Calculated properties

Within HSE12+SOC, trigonal RuNb2HfN4 [#156] is found to have a volume per atom of 10.8 Å³/atom.

Ta2Cr [P4/nmm] was studied in DFT-r2SCAN, where its volume per atom equals 15.9 Å³/atom.

HfSnS2Te2 [P3m1] was studied in r2SCAN+D3(BJ), where its volume per atom equals 27.4 Å³/atom.

trigonal Ga3InTe2S2 [#156] was studied in vdW-DF3-opt1, where its volume per atom equals 26.7 Å³/atom.

Within DFT-PBEsol, tetragonal Ta2NiS6 [#136] is found to have a volume per atom of 18.4 Å³/atom.

Within DFT-PBEsol, tetragonal Sc2Y2O [#123] is found to have a volume per atom of 20.8 Å³/atom.

PbSi2CGe2 [P3m1] (+3% biaxial strain in the (11-20) plane) was studied in DFT-HSE06, where its volume per atom equals 21.3 Å³/atom.

tetragonal silver tetraiodocadmate [#111] was studied in DFT-HSE06, where its volume per atom equals 39.6 Å³/atom.

Within DFT-HSE06, orthorhombic MoTa7 [#65] is found to have a volume per atom of 17.7 Å³/atom.

Within DFT-HSE06, monoclinic NiNb4 [#12] is found to have a volume per atom of 16.4 Å³/atom.

orthorhombic RuMoTi2N2 [#44] was studied in DFT-r2SCAN, where its volume per atom equals 11.8 Å³/atom.

Within DFT-PBEsol, monoclinic Si2SeS3 [#5] is found to have a volume per atom of 22.6 Å³/atom.

monoclinic Mg3CaSe4 [#8] (at 2 gigapascals) was studied in HSEsol, where its volume per atom equals 24.8 Å³/atom.

Within SevenNet-l3i5 (machine-learned potential), δ′-niobium(III) nitride [#194] (-1.6% [0001] uniaxial strain) is found to have a volume per atom of 10.9 Å³/atom. Experimentally, unstrained NbN (P63/mmc) has a volume of 10.55 Å³/atom (diffraction).

rhombohedral ScZnS2 [#166] was studied in SCAN, where its volume per atom equals 17.5 Å³/atom.

tetragonal SnLa4Se3 [#139] (+1.6% [100] uniaxial strain) was studied in SG4, where its volume per atom equals 29.3 Å³/atom.

tetragonal V2W2Ge3Si5 [#99] was studied in DFT-HSE06, where its volume per atom equals 13.5 Å³/atom.

tetragonal InIr2Sr2Si [#99] was studied in rev-vdW-DF2, where its volume per atom equals 24.1 Å³/atom.

hexagonal Ga2TeS [#186] (+2.4% biaxial strain parallel to (0001)) was studied in r2SCAN+D3(BJ), where its volume per atom equals 26.8 Å³/atom.

rhombohedral Al2PSb [#160] (+1.5% [0001] uniaxial strain) was studied in DFT-r2SCAN, where its volume per atom equals 25.0 Å³/atom.

Within MS-B86bl, trigonal MgBaS2O8 [#164] is found to have a volume per atom of 14.8 Å³/atom.

Within HSEsol+SOC, TaMoRuPt [Ama2] is found to have a volume per atom of 15.1 Å³/atom.

Within SevenNet-0 (machine-learned potential), orthorhombic PtRuO4 [#65] is found to have a volume per atom of 11.1 Å³/atom.

tetragonal Al2GaZnIn [#107] was studied in PET-OMAD-S (machine-learned potential), where its volume per atom equals 19.0 Å³/atom.

CdBeSSe [P3m1] was studied in PET-OMat-S (machine-learned potential), where its volume per atom equals 21.6 Å³/atom.

Within DFT-PBEsol, orthorhombic AuPdCuLa [#47] is found to have a volume per atom of 19.1 Å³/atom.

Within DFT-r2SCAN, rhombohedral Al2Sc3N5 [#166] (+2% biaxial strain parallel to (0001)) is found to have a volume per atom of 10.5 Å³/atom.

Within PET-OMat-S (machine-learned potential), rhombohedral Sn2Ge3SSe4 [#160] is found to have a volume per atom of 25.1 Å³/atom.

Within vdW-DF, cubic HgK2Se [#225] is found to have a volume per atom of 32.5 Å³/atom.

Within PET-OMat-S (machine-learned potential), hexagonal CSi3 [#187] is found to have a volume per atom of 14.8 Å³/atom.

rhombohedral SnCu2Au2Sb [#160] was studied in DFT-HSE06, where its volume per atom equals 20.4 Å³/atom.

Within DFT-PBEsol, monoclinic Ga2MoTi2 [#12] is found to have a volume per atom of 15.3 Å³/atom.